First-principles data

AlB4P5 in Cm; PET-OMat-S (machine-learned potential); E_f -0.32 eV/atom
TaSnS2Se2, sheet; rSCAN (remark: doubtful: it includes the strain energy of another functional's geometry); E_f -0.71 eV/atom
CoSe in P63/mmc; DFT (PBEsol) (remark: doubtful); Fermi-surface average of vF 3.247 10⁵ m/s
Ba2TiNbO6 in P4/mmm; MACE-MPA-0 (machine-learned potential); V/N 13.8 A^3/atom
Fe3RhN in Pm-3m, -1.6% biaxial strain in the (111) plane; DFT-LDA; V/N 10.0 A^3/atom
In2Ga2AlN5 in C2221; PET-OMAD-S (machine-learned potential); E_f -0.50 eV/atom
CoCu3 in Cmmm, +1% uniaxial strain along [100]; DFT (PBEsol); V/N 11.2 A^3/atom
HCrO2 in Pnma; DFT-LDA; calculated band-gap energy 0.57 eV [lab value: HCrO2 (phase not stated): optical gap = 3.0 eV (n-type inner layer of passive film on Cr, pH 8.5 buffer, photocurrent spectroscopy)]
ordered Ga0.5In1.5O3 in R-3; r2SCAN meta-GGA; V/N 12.4 A^3/atom
Sc3SbSeTe5 in Cm; DFT (PBEsol); ρ_calc 5.639 g/cm3; average nearest-neighbor distance 2.821 angstrom; a 20.07 angstrom; b-axis length 4.067 angstrom; unit cell dimension c 7.071 angstrom; angle between the a and c axes of the conventional cell 96.60 deg
CsCdI2Br in Pmmm; MACE-MPA-0 (machine-learned potential); V/N 40.7 A^3/atom
Sr2TiMnO6 in P4/mmm, at 12 GPa; PET-OMat-S (machine-learned potential) (remark: not the ground state); V/N 11.2 A^3/atom
Cs2NaFeF6 in Fm-3m; DFT (PBEsol); a 8.700 angstrom; ρ_calc 4.626 g/cm3; average nearest-neighbor distance 2.233 angstrom [lab value: a = 8.739 Å (diffraction)]
4H-copper; LAK; V/N 12.2 A^3/atom [lab value: Cu (Fm-3m): volume = 11.81 Å³/atom (diffraction)]
Fe4B6O15 in R3; PBE+U; largest local spin magnetic moment μ_spin 4.340 μB
GeBiSbTe4 in I-4m2; MACE-MPA-0 (machine-learned potential) (remark: without LO-TO splitting); ω_max(Γ) 122 cm^-1
AsVSe4 in P-6m2; DFT-LDA; electronic density of states near the Fermi level (within about 0.2 eV) 0.487 states/eV per atom; spin polarisation of the electronic states near the Fermi level -18.81 %; largest local spin magnetic moment μ_spin 0.778 μB
InAl2PAs2 in Imm2, -1.2% biaxial strain in the (010) plane; DFT (PBEsol); calculated direct band gap 1.250 eV
Li2TaNbO6 in C2; DFT (PBEsol); hole effective mass (harmonic mean over directions) 1.553 m₀
NaGeN in P63mc; MS2; calculated band-gap energy 1.75 eV
InGaAl2N4 in P3m1; r2SCAN meta-GGA; V/N 11.9 A^3/atom
Na3Ag2 in P4/mmm, at 4 GPa; CHGNet 0.3.0 (machine-learned potential); V/N 21.5 A^3/atom
ordered Si0.5Ge0.5 in P-6m2, +2% uniaxial strain along [11-20], other dimensions held; PET-OMat-S (machine-learned potential); E_strain 3.763 meV per atom; uniaxial stress (tension positive) 2.741 GPa
ScTaPb2 in Amm2; DFT (PBE) (remark: doubtful: it includes the strain energy of another functional's geometry); E_f 0.24 eV/atom